monoclinic ReCoAc2O6 (P21/c, No. 14) by r²SCAN → maximum local magnetic moment 2.51 Bohr magnetons, net magnetization 0.00 T, FM stabilisation energy against the most favourable competing order -52 meV per magnetic atom
monoclinic iron(III) niobate (FeNbO4) (P2/c, No. 13) by r2SCAN+U → maximum local magnetic moment 3.99 Bohr magnetons, net magnetization 0.00 T, FM stabilisation energy against the most favourable competing order -28 meV per magnetic atom
Rb2CuHgBr6 (P-1) by r2SCAN+rVV10 → maximum local magnetic moment 0.50 Bohr magnetons, net magnetization 0.00 T, FM stabilisation energy against the most favourable competing order -5 meV per magnetic atom
orthorhombic Tc2Ti2Ba3O11 (Cmm2, No. 35) by r2SCAN+U → maximum local magnetic moment 1.49 Bohr magnetons, net magnetization 0.00 T, FM stabilisation energy against the most favourable competing order -394 meV per magnetic atom
triclinic Mn5Ni2O12 (P-1, No. 2) by PBE → maximum local magnetic moment 2.37 Bohr magnetons, net magnetization 0.67 T, FM stabilisation energy against the most favourable competing order -117.1 meV per magnetic atom
tetragonal Mn2O5S (I41/amd, No. 141) by r2SCAN+U+rVV10 → maximum local magnetic moment 4.13 Bohr magnetons, net magnetization 0.00 T, FM stabilisation energy against the most favourable competing order -67 meV per magnetic atom
monoclinic Ni2MnMgSi2 (P21/m, No. 11) by r²SCAN → maximum local magnetic moment 3.59 Bohr magnetons, net magnetization 0.00 T, abs((N_↑ − N_↓)/(N_↑ + N_↓)) at E_F 0.0 %, FM stabilisation energy against the most favourable competing order -61 meV per magnetic atom
trigonal PdFeTeO6 (P312, No. 149) by r2SCAN+U → maximum local magnetic moment 3.55 Bohr magnetons, net magnetization 0.00 T, FM stabilisation energy against the most favourable competing order -2 meV per magnetic atom
trigonal AlIr4Fe3 (P-3m1, No. 164) by r²SCAN → maximum local magnetic moment 3.39 Bohr magnetons, net magnetization 0.18 T, abs((N_↑ − N_↓)/(N_↑ + N_↓)) at E_F 9 %, FM stabilisation energy against the most favourable competing order -104 meV per magnetic atom
monoclinic Na2FeS2O8 (C2/c, No. 15) by r²SCAN → maximum local magnetic moment 3.46 Bohr magnetons, net magnetization 0.00 T, FM stabilisation energy against the most favourable competing order -5 meV per magnetic atom
MnCl2 (I-42d) by PBE+U → maximum local magnetic moment 4.36 Bohr magnetons, net magnetization 0.00 T, FM stabilisation energy against the most favourable competing order -33 meV per magnetic atom
kusachiite (copper bismuth oxide) by r2SCAN+rVV10 → maximum local magnetic moment 0.62 Bohr magnetons, net magnetization 0.00 T, FM stabilisation energy against the most favourable competing order -12 meV per magnetic atom; vs lab value: ordered moment 0.85 μB (for Cu, by neutron diffraction)